First-principles data

C9H15ClN2O3 (space group P2_1, no. 4)
functional: HSE06
calculated E_gap: 4.65 eV

Ca2B5O9Br (space group Pnn2, no. 34)
functional: r2SCAN
electron effective mass along [100]: 0.63 m0
me* along b: 0.64 m0
electron m* (∥ c): 0.70 m0

Nb3MoP6O24 (space group R3, no. 146)
functional: r2SCAN+U
occupation n_2p per O atom: 5.0
occupied O 2p band center relative to the valence band maximum: -4.64 eV

PtGeTe (space group Pmn2_1, no. 31)
functional: r2SCAN
Fermi-level DOS including spin-orbit effects: 0.12 per eV per atom

SnGaS2 (space group I4/mcm, no. 140)
functional: r2SCAN
average QTAIM charge of Ga: 1.28 e
average QTAIM charge of Sn: 0.63 e
average QTAIM charge of S: -0.95 e

Pt3RuLa2Si4 (space group P-4m2, no. 115)
functional: r2SCAN
CIELAB lightness: 74
CIELAB red-green coordinate a*: 1
b* coordinate in CIELAB colour space: 1
C*: 2

NbGaSr2O6 (space group C2/m, no. 12)
functional: r2SCAN
conduction-band density-of-states effective mass: 4.4 m0
effective density of states at the conduction band edge at 300 K: 2.3e+20 cm^-3
energy of the next conduction band above the lowest one: 0.00 eV
effective hole mass: 1.9 m0
mh* (DOS): 5.3 m0
effective density of states at the valence band edge at 300 K: 3e+20 cm^-3

Hf3Sr4O10 (space group Cmce, no. 64)
functional: r2SCAN with spin–orbit coupling
spin-splitting energy ΔE (VB): 0.00 meV
valence-band linear Rashba/Dresselhaus spin-splitting coefficient: 0.00 eV Å
CB spin splitting: 0.00 meV
SOC-induced spin-splitting parameter α (conduction band): 0.00 eV Å

InBiS2 (space group P3m1, no. 156)
functional: r2SCAN+rVV10
ΔE(VB1–VB2): 1.26 eV

Pt3NiCaO8 (space group R-3m, no. 166)
functional: r2SCAN+U
basal-plane hole effective mass: 3.7 m0
effective mass of holes in the c direction: 6.8 m0

InZn3Zr4 (space group P4/mmm, no. 123)
functional: r2SCAN
principal component of the electric field gradient at the indium site: -8.71 ×10²¹ V/m²
EFG asymmetry parameter η at the In site: 0.00
unsigned quadrupole coupling constant (QCC) of In: 163 MHz
maximum indium nuclear quadrupole resonance (NQR) frequency: 27.1 MHz

HfSc5 (space group C2/m, no. 12)
functional: r2SCAN
free-carrier plasma frequency: 2.03 eV
rms Fermi velocity ⟨v_F²⟩^(1/2): 1.74 ×10⁵ m/s
ρ·λ: 22.9 ×10⁻¹⁶ Ω m²
lowest Drude plasma frequency: 1.86 eV
max. plasma freq.: 2.17 eV
product of bulk resistivity and mean free path (ρ0λ) along the optimal axis: 20.5 ×10⁻¹⁶ Ω m²

Sr2YNbO6 (space group Fm-3m)
functional: r2SCAN
cell volume per atom: 14.5 Å³ per atom
measured: Sr2YNbO6 (P21/c): volume = 14.05 Å³/atom (293 K, diffraction)

TmHoRb2S4 (space group P2/m, no. 10)
functional: r2SCAN+rVV10 shifted to the HSE06 gap
long-wavelength limit of the optical refractive index n∞: 2.15
ion-clamped dielectric constant: 4.63
refractive index at a wavelength of 589 nm: 2.25
long-wavelength refractive-index anisotropy: 0.081
double refraction for 589 nm light: 0.101
Abbe value: 16

ordered Cd0.5Zn0.5O (space group Pna2_1, no. 33)
functional: r2SCAN
ΔHf: -1.41 eV atom⁻¹

NiLaO3 (space group Pnma, no. 62)
functional: r2SCAN+U
μ_0M_s: 0.20 T
electron spin polarisation at εF: 100 %

Ti6BTe2 (space group P-62m, no. 189)
functional: r2SCAN
occupation n_3d per Ti atom: 3.1
normalized first moment of the occupied Ti 3d projected density of states about EF: -1.79 eV
occupation n_2p per B atom: 2.8
normalized first moment of the occupied B 2p projected density of states about EF: -2.87 eV
occupation n_5s per Te atom: 1.6
normalized first moment of the occupied Te 5s projected density of states about EF: -13.58 eV

HfCrAl6 (space group P4/mmm)
functional: r2SCAN
imaginary part of the dielectric constant due to interband transitions at 0.5 eV: 48
imaginary part of the dielectric constant due to interband transitions at 0.75 eV: 47
imaginary part of the dielectric constant due to interband transitions at 1 eV: 35
imaginary part of the dielectric constant due to interband transitions at 1.25 eV: 32
imaginary part of the dielectric constant due to interband transitions at 1.5 eV: 28
imaginary part of the dielectric constant due to interband transitions at 2 eV: 26

AuAgP4 (space group Cmmm, no. 65)
functional: r2SCAN
reflectance at a wavelength of 450 nm: 34 %
reflectance at a wavelength of 550 nm: 41 %
reflectance at a wavelength of 633 nm: 46 %
reflectance at a wavelength of 650 nm: 46 %

Sn6PdCa (space group Amm2, no. 38)
functional: r2SCAN
imaginary part of the dielectric constant due to interband transitions at 0.5 eV: 126
imaginary part of the dielectric constant due to interband transitions at 0.75 eV: 99
imaginary part of the dielectric constant due to interband transitions at 1 eV: 68
imaginary part of the dielectric constant due to interband transitions at 1.25 eV: 49
imaginary part of the dielectric constant due to interband transitions at 1.5 eV: 40
imaginary part of the dielectric constant due to interband transitions at 2 eV: 26

Ca2Sr7 (space group P-62m, no. 189)
functional: r2SCAN
dNN(Sr–Ca): 4.00 Å
shortest Sr–Sr distance: 4.14 Å

Pd3CaBa2Sb4 (space group P-4m2, no. 115)
functional: r2SCAN+rVV10
elastic constant C11: 93.3 GPa
elastic constant C12: 55.3 GPa
elastic constant C13: 52.6 GPa
elastic constant C33: 91.5 GPa
elastic constant C44: 25.9 GPa
elastic constant C66: 26.4 GPa

FeBiSbO6 (space group P-3, no. 147)
functional: r2SCAN+U
average QTAIM charge of Bi: 2.35 e
average QTAIM charge of Fe: 1.94 e
average QTAIM charge of Sb: 3.06 e
average QTAIM charge of O: -1.22 e

C10H12O4 (space group P-1, no. 2)
functional: r2SCAN+rVV10
band gap pressure coefficient: -157 meV/GPa
calculated band gap volume deformation potential: 1.96 eV
calculated V(∂Eg^dir/∂V): 1.96 eV
hydrostatic bulk modulus: 12.5 GPa

RuTcZr2 (space group Fm-3m, no. 225)
functional: r2SCAN
Bader volume averaged over Zr sites: 13.3 Å^3
Bader volume averaged over Tc sites: 21.3 Å^3
Bader volume averaged over Ru sites: 21.8 Å^3

VYSbO6 (space group Cc, no. 9)
functional: r2SCAN+U
Bader volume averaged over Y sites: 12.9 Å^3
Bader volume averaged over V sites: 6.8 Å^3
Bader volume averaged over Sb sites: 8.8 Å^3
Bader volume averaged over O sites: 13.8 Å^3

RhSbO4 (space group Pnc2, no. 30)
functional: r2SCAN
CBM effective mass: 1.30 m0

HfY2K2Te6 (space group C2/m, no. 12)
functional: r2SCAN+rVV10
Bader volume averaged over K sites: 22.8 Å^3
Bader volume averaged over Y sites: 16.3 Å^3
Bader volume averaged over Hf sites: 15.2 Å^3
Bader volume averaged over Te sites: 49.4 Å^3

Pr5Zr3Ni16As12 (space group P-62m)
functional: r2SCAN
Fermi-level DOS projected onto Pr 5d orbitals (per eV per Pr atom): 0.27
Fermi-level DOS projected onto Zr 4d orbitals (per eV per Zr atom): 0.66
Fermi-level DOS projected onto Ni 3d orbitals (per eV per Ni atom): 0.66
Fermi-level DOS projected onto As 4s orbitals (per eV per As atom): 0.011
Fermi-level DOS projected onto As 4p orbitals (per eV per As atom): 0.28

Ga4CoBa (space group Pmma, no. 51)
functional: r2SCAN
average QTAIM charge of Ba: 1.19 e
average QTAIM charge of Co: -0.61 e
average QTAIM charge of Ga: -0.15 e

Au2AgCa8 (space group Cm, no. 8)
functional: r2SCAN
electronic density of states at the Fermi level N(EF): 0.78 per eV per atom

LaRhBi (space group Pnma)
functional: r2SCAN
cell volume per atom: 24.7 Å³ per atom